Calculated properties

TcTe7S4O27F (P1) by r2SCAN+rVV10 → K_0 32 GPa
monoclinic TiSi2N4 (P21/m) by DFT-r2SCAN → density 3.30 g/cc, signed distance to the hull of all other phases (positive above) 123 meV atom⁻¹, cohesive energy E_c 6.04 eV atom⁻¹
orthorhombic thorium ditelluride (ThTe2) (Pnma) by DFT-HSE06 → theoretical minimum direct band gap 0.59 eV, theoretical E_g^SOC 0.26 eV
hexagonal yttrium oxysulfide (Y2O2S) (P63/mmc) by DFT-r2SCAN → theoretical minimum direct band gap 3.56 eV
h-barium titanate by the study of doping limits (r2SCAN, against HSE06's band edges) → p-type Fermi level limit above E_v 1.35 eV, n-type doping limit (E_CBM − E_F) -0.85 eV
monoclinic Ta2Sr4O9 (P21/c) by DFT-r2SCAN → modulus of rigidity 62 GPa, Young's modulus of elasticity 159 GPa
tetragonal GaZn2AgS4 (I-42m) by DFT-HSE06 → theoretical band gap 2.65 eV
orthorhombic Cu2La2O5 (Pbam) by r2SCAN+U → K_0 133 GPa
(0 0 1) monoclinic Al3W surface (C2/m) by DFT-r2SCAN → WF 3.97 eV
(0 1 0) orthorhombic Np2P2H surface (Ibam) by RPBE → RPBE ΔE_ads(*N) 0.09 eV
monoclinic AgGe23O47 (Pm) by DFT-r2SCAN → density 6.19 g/cc, signed distance to the hull of all other phases (positive above) 47 meV atom⁻¹, cohesive energy E_c 4.90 eV atom⁻¹
tetragonal Al4RhRu3Sc2 (P4/mmm) by DFT-r2SCAN → density 6.76 g/cc, signed distance to the hull of all other phases (positive above) 15 meV atom⁻¹, cohesive energy E_c 5.48 eV atom⁻¹, electronic density of states at the Fermi level N(E_F) 0.47 per eV per atom
monoclinic MoHf15Ge16 (Cm) by DFT-r2SCAN → E_f -0.62 eV atom⁻¹
wurtzite GaAs (P63mc) by r2SCAN+rVV10 → V/N 22.5 Å3/atom; vs observed: GaAs (F-43m): volume = 22.59 Å³/atom (diffraction)
monoclinic GaNi3Si5 (C2/c) by DFT-r2SCAN → modulus of rigidity 78 GPa, Young's modulus of elasticity 202 GPa
monoclinic Si2O3Te (P21) by r2SCAN+rVV10 → E_f -2.16 eV atom⁻¹
cubic ZnPd3 (Pm-3m) by DFT-r2SCAN → modulus of rigidity 35 GPa, Young's modulus of elasticity 99 GPa
(1 1 2) orthorhombic CdAsP surface (I212121) by DFT-r2SCAN → E_surf 0.56 J/m²
(3 3 -1) monoclinic TaTiSc4C5 surface (C2) by DFT-r2SCAN → E_surf 1.52 J/m²
trigonal NbAsS2 (P-3m1) by DFT-r2SCAN → density 4.45 g/cc, signed distance to the hull of all other phases (positive above) 11 meV atom⁻¹, cohesive energy E_c 4.70 eV atom⁻¹, electronic density of states at the Fermi level N(E_F) 0.23 per eV per atom
orthorhombic La2Se2S (Pnma) by r2SCAN+rVV10 → E_f -2.41 eV atom⁻¹
Rb3VO4 (P213) by DFT-HSE06 → theoretical minimum direct band gap 5.70 eV, theoretical E_g^SOC 5.67 eV
rhombohedral boron arsenide (BAs) (R3m), hydrogen interstitial defect by the study of a defect (r2SCAN, against HSE06's band edges, with one trapped carrier's self-interaction removed) → defect formation energy E_f (E_F at midgap, most favorable chemical potentials) 2.80 eV
LiBa2YH4O2 (I4/mmm), (111) surface by DFT-r2SCAN → E_surf 0.43 J/m²